DFT results

Compound	Symmetry	Method	V/N [Å³/atom]	observed
cotunnite-type BaBr2	-	r2SCAN+rVV10	33.6	volume 33.90 Å³/atom (diffraction)
SbF3	Ama2, No. 40	r2SCAN+D4	15.9	volume 16.76 Å³/atom (diffraction)
CsKNa	Imma, No. 74	r2SCAN+rVV10	72.5	-
NaPdP	P213	DFT-r2SCAN	20.3	-